Computed values

Task: estimate the Meep, on r²SCAN+rVV10 result for the Ba-Al-Sn compound Ba3Al2Sn2 in Immm.
Answer: wire-grid polarizer extinction ratio at 248 nm 19.1 dB and wire grid polarizer transmission (248 nm) 43 %

Task: estimate the HSE06 result for the lanthanum tin oxide La2SnO in P4/nmm.
Answer: formation energy -2.00 eV atom⁻¹

Task: estimate the r²SCAN+rVV10 result for Co3C2O10Se2 in C2/m.
Answer: bulk modulus 82 GPa

Q: What does r2SCAN give for the Th-Pd-Al compound ThPdAl3 in I4mm?
A: The formation energy is -0.74 eV atom⁻¹.

Q: What does r²SCAN+U give for a (102) slab of zinc manganese sulfide Zn3MnS4 in I-42m?
A: The surface energy per unit area is 0.56 J m-2.

Q: What does vdW-DF-cx give for Hf3Se2 in I4/mmm?
A: The magnetic moment is 0.00 μB/atom.

Task: estimate the r2SCAN result for Ag2Au7 in P-31m.
Answer: volume per atom 17.5 Å³/atom

Task: estimate the r2SCAN result for a (100) slab of niobium iron silicide Nb4Fe4Si7 in I4/mmm.
Answer: work function φ 4.90 eV

Task: estimate the r²SCAN+rVV10 result for Hf2CN4 in P-3m1.
Answer: mass per unit volume 8.27 g cm⁻³, energy relative to the most stable decomposition products -36 meV/atom and atomisation energy per atom 7.09 eV atom⁻¹

Task: estimate the r2SCAN result for a (102) slab of sodium mercury fluoride Na2HgF6 in Pnnm.
Answer: surface energy per unit area 0.25 J m-2

Task: estimate the Boltzmann equation in r²SCAN+rVV10, with Pt's mass set to 79 result for 1T-PtSe2 in P-3m1 (temperature: 300, mass of: Pt, mass: 79.0) (remark: without scattering by electrons).
Answer: Tr(κ_ph)/3 at T = 300 K from the phonon Boltzmann equation at the r2SCAN level, with one atomic species assigned a different mass 35.23 W/mK, r2SCAN Boltzmann-transport lattice thermal conductivity κ_l along the best-conducting direction at 300 K after mass substitution on one element 50.93 W/mK, lattice thermal conductivity along the least conductive direction at 300 K (BTE, r2SCAN, one element's atomic mass modified) 3.82 W/mK, κ_lat anisotropy ratio (max/min) at 300 K from the r2SCAN phonon BTE with mass substitution on a single element 13.32, κ_lat (avg., isotopically pure, 300 K, r2SCAN-BTE, mass of one element modified) 38.06 W/mK and κ_ph,a (300 K, r2SCAN BTE, modified mass for one atomic species) 50.93 W/mK

Task: estimate the r²SCAN's bands with HSE06's correction to the gap (with spin-orbit coupling) result for the tantalum palladium selenide Ta2Pd3Se8 in Pbam (temperature: 300, carriers: holes, doping: 19).
Answer: calculated band gap including spin-orbit coupling 1.23 eV

Task: estimate the r2SCAN result for α′-Ga2S3 in Cc.
Answer: bulk modulus 38 GPa
When Ga2S3 (Cc) is measured, the bulk modulus is 47 GPa (powder, high-pressure X-ray diffraction).

Q: What does HSE06 give for the hafnium titanium oxide Hf2TiO6 in Pbcn (temperature: 300)?
A: The lattice thermal conductivity along the most conductive direction at 300 K from the Boltzmann transport equation with HSE06 is 5.06 W/mK, the isotopically pure mean κ_L at 300 K (HSE06, BTE) is 4.40 W/mK, the relative weight of the four-phonon channel in the scattering of phonons that carry heat, from HSE06-based Boltzmann transport at 300 K is 3.9 %, the MFP below which phonons contribute 50% of κ_lat at 300 K (HSE06, BTE) is 34.7 nm, the lattice thermal conductivity κ_a at 300 K (Boltzmann transport, HSE06 hybrid functional) is 5.02 W/mK and the κ_lat along the b axis at 300 K from the phonon Boltzmann equation in HSE06 is 3.02 W/mK.

Q: What does r²SCAN with independent particles and HSE06's gap, at long wavelengths give for PdSe2O5 in C2/c?
A: The independent-particle birefringence Δn in the long-wavelength limit is 0.039 and the long-wavelength refractive index (IPA) is 2.03.

Q: What does AMSET without the carriers' screening of phonons (r²SCAN's bands fitted to HSE06's, with spin-orbit coupling) give for the silver zinc indium sulfide AgZn2InS4 in Pmn2_1 (temperature: 900, bands: hse06, carriers: holes, doping: 19)?
A: The p-type Seebeck coefficient S (10¹⁹ cm⁻³, 900 K, AMSET) is 518 μV/K, the AMSET power factor S²σ at optimal hole doping at 900 K is 7.7 μW/(cm K²), the doping-optimised p-type AMSET power factor along the most favourable axis at 900 K is 9.4 μW/(cm K²), the p-type power factor anisotropy at 900 K (AMSET, best-axis peak over worst-axis value at the same doping) is 1.6 and the peak p-type ZT at 900 K with an assumed lattice thermal conductivity is 0.52.

Q: What does Boltzmann equation in r²SCAN, with Ca's mass set to 118 give for NaCl-type CaTe (temperature: 300, mass of: Ca, mass: 118.0)?
A: The share of κ_lat due to interband phonon tunnelling at 300 K (r2SCAN, Boltzmann equation, mass substitution on one element) is 0.62 %, the Γ_4ph/Γ_total of heat-carrying phonons at 300 K (r2SCAN, BTE, mass of one element changed) is 20.5 %, the κ-weighted median phonon MFP at 300 K with mass substitution on one element (Boltzmann transport, r2SCAN meta-GGA) is 30.3 nm, the κ_ph,a (300 K, r2SCAN BTE, modified mass for one atomic species) is 9.85 W/mK, the b-axis lattice thermal conductivity at 300 K (BTE, r2SCAN) with the atomic mass of one element changed is 9.85 W/mK and the lattice thermal conductivity along the c axis at 300 K (BTE, r2SCAN, one element's mass modified) is 9.85 W/mK.

Task: estimate the r²SCAN+rVV10 result for a (110) slab of gallium arsenide GaAs.
Answer: ionisation energy 5.16 eV
When the (110) surface of GaAs (F-43m) is measured, the ionisation energy is 5.4 eV (single crystal, (110) face, cleaved surface, photoelectric yield spectra).

Q: What does r2SCAN give for the Hf-Fe-Ga compound Hf6FeGa2 in P-62m?
A: The hyperbolic bandwidth is 0.00 eV, the chroma C* is 2, the CIE L* is 75, the CIELAB a* is -1, the b* (yellowness/blueness) is -1 and the lowest plasma energy ħω_p over all polarisations is 1.58 eV.

Task: estimate the r2SCAN result for Mg4Au2In5 in P2/m.
Answer: G 23 GPa and Young's modulus E 60 GPa

Q: What does r2SCAN give for the mercury telluride HgTe in F-43m?
A: The bulk modulus is 40 GPa.
Experimentally, it has a bulk modulus of 42.3 GPa.

Q: What does r²SCAN+U give for the lithium iron chromium oxide Li5Fe5Cr2O12 in C2?
A: The formation energy is -1.99 eV atom⁻¹.

Task: estimate the r2SCAN result for B-type Sc2O3.
Answer: formation energy -3.79 eV atom⁻¹
Experimentally, Sc2O3 (Ia-3) has a formation enthalpy of -455.4 kcal/mol (298 K).

Q: What does r2SCAN give for Tb3Co2Zn3 in Cmcm (wavelength: 633, thickness: 10)?
A: The b* (yellowness/blueness) is 4, the chroma C* is 4, the solar absorptivity of a planar surface is 40 %, the visible light transmission (VLT) at 10 nm film thickness is 24 %, the hyperbolic bandwidth is 0.00 eV and the reflectance difference between polarizations at 633 nm is 5 points.